| compound | space group | system | observed | method | remark | calculated energy gap [eV] |
|---|---|---|---|---|---|---|
| Ta$_3$W$_2$Co | P4/mmm | - | - | HSE03 | - | 0.0 |
| SrInAgSe3 | Cmcm | - | - | r²SCAN | - | 0.4 |
| YCu$_5$Te | P4/mmm | on the lattice of YPd5Te | - | HISS | - | 0.0 |
| hexagonal InFeO$_3$ | - | at 3 GPa | - | rSCAN | not the ground state; doubtful: the gap is so narrow that the bands may be crossed or inverted | 0.1 |
| Cs$_2$Na$_2$HgSb$_2$ | R$\bar{3}$m | on the lattice of Cs2Na2HgAs2 | - | r²SCAN | - | 1.2 |
| chalcopyrite silver aluminium selenide | I$\bar{4}$2d | at 2 GPa | AgAlSe2 (I-42d) at ambient pressure: band gap = 2.55 eV | PBEsol+D3(BJ) | - | 1.2 |
| ZrMoSi$_4$C$_6$ | Pmm2 | - | - | SCAN | - | 0.0 |
| Li$_6$S$_2$Se | I4/mmm | -1.5% biaxial strain in the (001) plane | - | MN12-SX | - | 3.9 |